Calculated properties

| Crystal | Space group | System | Theory | Remark | top zone-centre optical mode [cm⁻¹] | lab value |
|---|---|---|---|---|---|---|
| rhombohedral Mo1 Ni3 | R3̄m | - | r2SCAN | without LO-TO splitting | 276 | - |
| orthorhombic C1 Nb1 V2 | Cmcm | - | PET-MAD-S 1.6 (machine-learned potential) | without LO-TO splitting | 564 | - |
| tetragonal Cu2 Lu1 O2 Sc1 Te2 | P4mm | - | MACE-MPA-0 (machine-learned potential) | without LO-TO splitting | 461 | - |
| KSiH3 | P21/m | - | PET-OMAD-S (machine-learned potential) | without LO-TO splitting | 1842 | - |
| zinc-blende CdS | - | +0.8% uniaxial strain along [111] | LDA | without LO-TO splitting | 245 | CdS (F-43m): highest zone-centre phonon 246 cm⁻¹ (film, 4.1 nm, 100 K, in situ resonant Raman) |
| tetragonal Al2 Mg1 Se4 | I4̄2m | +3% biaxial strain in the (001) plane, other dimensions held | PBEsol | without LO-TO splitting | 390 | - |
| trigonal Pt1 S2 Se2 Sn1 | P3̄m1 | -2% biaxial strain in the (0001) plane | r2SCAN+D3(BJ) | without LO-TO splitting | 360 | - |
| monoclinic Hg1 K2 S1 Se3 Si1 | Cm | - | r2SCAN | without LO-TO splitting | 497 | - |
| cubic Cu4 Sn1 Zr1 | F4̄3m | - | PBEsol | without LO-TO splitting | 296 | - |
| In3GaN4 | Pm | - | PET-MAD-S 1.6+D3(BJ) (machine-learned potential) | without LO-TO splitting | 631 | - |
| hexagonal B1 Li1 | P6₃/mmc | on the lattice of IrB | HSE06 | without LO-TO splitting | 608 | - |
| VNO | P21/c | - | PET-MAD-S 1.6 (machine-learned potential) | without LO-TO splitting | 776 | - |
| WCl6 | R-3 | at 4 GPa | rVV10 | without LO-TO splitting | 406 | WCl6 (R-3) at ambient pressure: highest zone-centre phonon 409 cm⁻¹ (powder, 295 K, FT-Raman) |
| monoclinic Mg3 S2 Se1 Te3 Zn3 | Cm | -1% uniaxial strain along [010] | PBEsol | without LO-TO splitting | 330 | - |
| cubic Hf1 In3 N4 | Pm3̄m | +1.6% biaxial strain in the (110) plane | GFN1-xTB (tight binding) | without LO-TO splitting | 312 | - |
| orthorhombic Cs1 F4 Na1 Rb2 | Imm2 | - | r2SCAN+D3(BJ) | without LO-TO splitting | 330 | - |
| orthorhombic Au1 In1 Ni1 Pd1 | Pmmm | -2% biaxial strain in the (001) plane | r2SCAN | without LO-TO splitting | 209 | - |
| Heusler TiCo₂Al | - | +2.4% biaxial strain in the (001) plane | EAM (force field) | without LO-TO splitting | 293 | - |
| Ta3Sc2Zn | P4/mmm | - | r2SCAN | without LO-TO splitting | 211 | - |
| tetragonal C4 Ge1 Si3 | P4̄m2 | - | r2SCAN | without LO-TO splitting | 909 | - |
| InGa3As3Sb | Pm | on the lattice of InGa3P3Sb | PET-OMat-S (machine-learned potential) | without LO-TO splitting | 267 | - |
| rhombohedral S6 Se1 Sn4 Te1 | R3m | - | PET-OMat-S (machine-learned potential) | without LO-TO splitting | 288 | - |
| tetragonal Ag5 Al1 | P4/mmm | +1.5% uniaxial strain along [100] | PET-OMAD-S (machine-learned potential) | without LO-TO splitting | 267 | - |
| trigonal As2 Bi1 La3 | P3̄m1 | - | PBEsol | without LO-TO splitting | 171 | - |
| trigonal F6 Ga1 In1 Mn1 | P312 | +3% biaxial strain in the (0001) plane | PET-OMat-S (machine-learned potential) | without LO-TO splitting | 459 | - |
| tetragonal Ag1 Al6 Cu1 | P4/mmm | - | PBEsol | without LO-TO splitting | 318 | - |
| tetragonal Au1 Ni2 Pt3 | P4/mmm | at 5 GPa | r2SCAN | doubtful; without LO-TO splitting | 253 | - |
| rhombohedral Ge1 Si3 Sn6 | R3m | at 6 GPa | r2SCAN | without LO-TO splitting | 399 | - |
| monoclinic Ga4 O7 Sr1 | C2/c | - | r2SCAN+D3(BJ)-ATM | without LO-TO splitting | 833 | - |
| rhombohedral Ag2 Ga1 Sr1 | R3̄m | -0.8% uniaxial strain along [1-100] | r2SCAN | without LO-TO splitting | 171 | - |
| trigonal Pd2 Sn3 | P3̄m1 | on the lattice of Pd2Ga3 | HISS | without LO-TO splitting | 270 | - |
| TiIrCoGe | I-4m2 | - | HSE06 | without LO-TO splitting | 301 | - |